Simulation summary

With sX-LDA, we obtain for SnSiSSe3 [P3m1] (with the lattice vectors of SnGeSSe3) a theoretical direct gap Eg,dir of 1.354 eV.
Calculations on SrCa2As2 [P-3m1] with PBEsol yield a theoretical direct gap Eg,dir of 1.734 eV.
With r2SCAN, we obtain for TlCu3S2 [C2/m] a theoretical direct gap Eg,dir of 0.699 eV.
Calculations on AgGaGeSe4 [I-4] with ωB97X yield a theoretical direct gap Eg,dir of 6.507 eV. Experiment gives Ag0.5Ga0.5Ge0.5Se2 (alloy, I-42d) a band gap of 1.85 eV (optical absorption).
Calculations on AlBN2 [R3m] (at 1.5 GPa) with WC yield a theoretical direct gap Eg,dir of 3.938 eV.
Calculations on BaAg2Te2 [I4/mmm] with r2SCANh yield a theoretical direct gap Eg,dir of 1.576 eV.
Calculations on magnesium orthovanadate (Mg3V2O8) [Cmce] (biaxially strained by -0.5% in the (001) plane) with GAM yield a theoretical direct gap Eg,dir of 3.143 eV. Measurements on unstrained Mg3V2O8 (Cmce) find an optical gap of 3.85 eV (fundamental absorption boundary, optical absorption).
Calculations on cadmium diarsenide (CdAs2) [I4_122] with SCAN yield a theoretical direct gap Eg,dir of 1.132 eV.
With HSE12s, we obtain for BaCu2SiSe2Te2 [C2] a theoretical direct gap Eg,dir of 2.173 eV, an orientationally averaged effective hole mass (harmonic average) of 1.290 m0, a G_VRH of 16.00 GPa, an E_VRH of 40.96 GPa, a ν_VRH of 0.280 and a longitudinal wave speed cL in a polycrystal of 3.161 km s⁻¹.
With vdW-DF, we obtain for BaMgAsBr [P4/nmm] (biaxially strained by +2% in the (110) plane) a theoretical direct gap Eg,dir of 1.474 eV.
Calculations on delafossite AgInO2 [R-3m] (-1% uniaxial strain along [11-20]) with HSE06 yield a theoretical direct gap Eg,dir of 2.524 eV, an E_strained − E_unstrained of 0.682 meV per atom and a uniaxial stress (tension positive) of -1.484 GPa. When unstrained AgInO2 (3-layer polytype, R-3m) is measured, the smallest direct gap is 3.0 eV (powder, diffuse reflectance).
With HSE06, we obtain for Lu2C3N6 [R-3c] (ε_[1-100] = +0.8%, uniaxial) a theoretical direct gap Eg,dir of 5.519 eV.
With DD-RSH-CAM, we obtain for chalcopyrite ZnSiAs2 [I-42d] (at 6 GPa) a theoretical direct gap Eg,dir of 1.569 eV. Experimentally, ZnSiAs2 (chalcopyrite, I-42d) at ambient pressure has a smallest direct gap of 2.13 eV (300 K, A transition, pseudodirect material).
With PBEsol+D3(BJ), we obtain for Mg2ZnO3 [P-6m2] (+2% biaxial strain in the (0001) plane) a theoretical direct gap Eg,dir of 2.477 eV.
With r2SCAN+D3(BJ)-ATM, we obtain for Cs2Rb2K3NaS4 [Fmm2] a theoretical direct gap Eg,dir of 2.741 eV.
Calculations on B4N2PAs [P3m1] with HSE06 (remark: doubtful) yield a theoretical direct gap Eg,dir of 0.616 eV.
With WC, we obtain for AgAuICl [Cm] a theoretical direct gap Eg,dir of 2.005 eV.
Calculations on Be3CdS2Se2 [R3m] (with the lattice vectors of Be3ZnS2Se2) with HSE06 yield a theoretical direct gap Eg,dir of 2.623 eV.
With r2SCAN, we obtain for RbSnInBr4Cl2 [C2] (biaxially strained by -2.4% in the (001) plane) a theoretical direct gap Eg,dir of 2.698 eV.
Calculations on Ag2CdSnBr6 [R3] (with the lattice vectors of Na2CdSnBr6) with vdW-DF3-opt1 yield a theoretical direct gap Eg,dir of 2.210 eV.
Calculations on MgBeZn2S4 [P3m1] with r2SCAN yield a theoretical direct gap Eg,dir of 3.377 eV.
With PBEsol, we obtain for cadmium monoxide (CdO) [Pm-3n] a theoretical direct gap Eg,dir of 0.244 eV. As measured, CdO (Fm-3m) has a smallest direct gap of 2.35 eV (295 K).
With LDA+SOC, we obtain for lanthanum oxide bromide (LaOBr) [P4/nmm] (at 1 gigapascals) a theoretical direct gap Eg,dir of 3.225 eV. In the lab, LaOBr (P4/nmm) at ambient pressure shows an optical gap of 5.35 eV (powder, diffuse reflectance edge).
With HSE06, we obtain for Ba2MgSe2I2 [I4/mmm] a theoretical direct gap Eg,dir of 3.079 eV.